With HSEsol, we obtain for a (1 1 0) slab of ZrTi₂Mn in P4/mmm (thickness t = 8.5 Å) a calculated E_g of 0.0 eV. Calculations on LaYAu₂Ge₂ in Imm2 with r2SCAN+SOC yield a calculated E_g of 0.0 eV. With HSEsol, we obtain for the (100) surface of K2NiF4-type Ca2SiO4 in I4/mmm (8.9 Å film) a calculated E_g of 3.8 eV. With DFT (LDA), we obtain for Ba₂CaS₃ in Immm a calculated E_g of 1.9 eV. Calculations on an ultrathin sheet of Cu₂SnCl₆ in R3 (1 layer thick) with DFT (LDA) yield a calculated E_g of 1.0 eV. Calculations on TiTe₃ in P2₁/m with SCAN+rVV10 yield a calculated E_g of 0.0 eV. Calculations on a (1 0 0) slab of Fe₃Ir in Pmmn (thickness t = 8.0 Å) with WC (remark: doubtful) yield a calculated E_g of 0.0 eV. With DFT-r2SCAN, we obtain for Ba₂Ca₇ in P3̄1m a calculated E_g of 0.0 eV. With DFT-r2SCAN, we obtain for a (1 0 0) slab of Cd₂HgS₂Se in Cmc2₁ (thickness t = 18.9 Å) a calculated E_g of 1.2 eV. Calculations on Fe₆CoPt₂Ni in P4mm with DFT-HSE06 yield a calculated E_g of 0.0 eV. With DFT-PBEsol, we obtain for a slab model of the (001) surface of Zr₃Sn (roughly 10 Å in thickness, outermost Sn sites occupied by Al) a calculated E_g of 0.0 eV. With HISS, we obtain for a (0 1 0) slab of SnSiGe₂ in Pmc2₁ (14.2 Å thick hydrogen-passivated film) a calculated E_g of 1.1 eV. With DFT (LDA), we obtain for Na₂HOBr in P2₁/m a calculated E_g of 3.2 eV. Calculations on GdRu₄Sn₆ in I4̄2m with DFT-HSE06 yield a calculated E_g of 0.0 eV. With HISS+SOC, we obtain for Pb₂SSe in I4₁/amd a calculated E_g of 0.4 eV. When PbS0.5Se0.5 (alloy, Fm-3m) is measured, the band gap is 0.33 eV (300 K). With HISS, we obtain for a (0 1 0) slab of TaPd₂ in Immm (thickness t = 3.8 Å) a calculated E_g of 0.0 eV. With DFT-HSE06, we obtain for a slab model of the (110) surface of ZrTaC (around 9 Å in thickness, indices relative to the ordered structure's axes, outermost C exchanged for Ge) a calculated E_g of 0.0 eV. With HSEsol, we obtain for a (1 0 0) slab of PtNi₈ in I4/mmm (thickness t = 15.0 Å) a calculated E_g of 0.0 eV. With DFT-HSE06, we obtain for TaW₆ in I4/mmm a calculated E_g of 0.0 eV. With HSE12s, we obtain for SmCuO2 in R-3m a calculated E_g of 0.0 eV. With DFT-PBEsol, we obtain for Au4InSnSb2 in I4/mmm a calculated E_g of 0.0 eV. With DFT-HSE06, we obtain for a (0 1 0) slab of TiAu₉ in C2/m (thickness t = 4.0 Å) a calculated E_g of 0.0 eV. Calculations on AgZnTe₂ in I4̄2d with DFT-r2SCAN yield a calculated E_g of 0.0 eV. Calculations on a (1 0 0) slab of Zn₂CdTe₃ in Cmc2₁ (thickness t = 13.1 Å) with DFT-HSE06 yield a calculated E_g of 2.5 eV.